First-principles data

With BEEF-vdW, we obtain for monoclinic RhSi (rhodium silicide) (P2$_1$/c) a ΔH$_f$ of -0.76 eV atom⁻¹. In experiments on RhSi (P213), the formation enthalpy is -122.17 kJ/mol.

Calculations on rutile SnO2 (P42/mnm) with BLYP yield a ΔH$_f$ of -1.54 eV atom⁻¹. In the lab, SnO2 (P42/mnm) shows a formation enthalpy of -590 kJ/mol.

Calculations on double perovskite Ca$_2$AlNbO$_6$ with B3LYP yield a computed band-gap energy of 5.43 eV.

With r²SCAN+D3, we obtain for matlockite-type barium chloride fluoride (P4/nmm) a V/N of 23.1 Å^3/atom. Experiment gives it a volume of 23.56 Å³/atom (diffraction).

Calculations on fluorite cadmium(II) fluoride with r²SCAN0 yield a C$_{33}$ of 200 GPa, a C$_{44}$ of 26.0 GPa and a C$_{66}$ of 26.0 GPa. As measured, CdF2 (Fm-3m) has a C44 of 21.75 GPa.

Calculations on Cs5P5Se12 (P-4) with revTPSS yield a lattice constant a of 14.192 Å and a unit-cell parameter c of 7.638 Å. Measurements on Cs5P5Se12 (P-4) find a = 13.968, c = 7.546 Å (292 K, diffraction).

Calculations on manganese aluminum oxide spinel with optB86b-vdW yield a Mn spin moment of 3.85 μ_B. In the lab, it shows an ordered moment of 3.3 μB (spinel, for Mn, neutron diffraction).

Calculations on BIBO (BiBO) with PBE+D3 yield a high-frequency dielectric constant of 3.52. In experiments on it, the electronic permittivity is 2.9 (monoclinic, single crystal, along b, 300 K, polarized IR reflectivity).

With DFT-PBE, we obtain for TiAu2 (I4/mmm) a ΔH$_f$ of -0.45 eV atom⁻¹.

Calculations on scacchite (manganese chloride) with hybrid DFT (HSE06) yield a ΔH$_f$ of -1.63 eV atom⁻¹. Measurements on it find a formation enthalpy of -112.6 kcal/mol.

With rVV10, we obtain for γ′-tetrairon nitride a ΔH$_f$ of 0.00 eV atom⁻¹. As measured, it has a formation enthalpy of -2.55 kcal/mol (298 K).

With r²SCAN+rVV10, we obtain for kyawthuite (bismuth antimonate) (C2/c) a computed min. direct gap of 3.54 eV.

Calculations on tetragonal BaCuSeF (P4/nmm) with optB86b-vdW yield a V/N of 20.2 Å^3/atom.

Calculations on NaClO3 (P213) with optB88-vdW yield a ΔH$_f$ of -0.80 eV atom⁻¹. As measured, it has a formation enthalpy of -366 kJ/mol (298 K).

Calculations on zinc-blende BeSe (F-43m) (on the r2SCAN structure) with PBE0 yield a computed band-gap energy of 4.18 eV. Experiment gives it a band gap of 4.2 eV.

Calculations on BaFe12O19 (P63/mmc) with B3LYP yield a Fe spin moment of 3.94 μ_B and an O spin moment of 0.42 μ_B. In experiments on it, the ordered moment is 4.27 μB (single crystal, for Fe, 4 K, single-crystal neutron diffraction).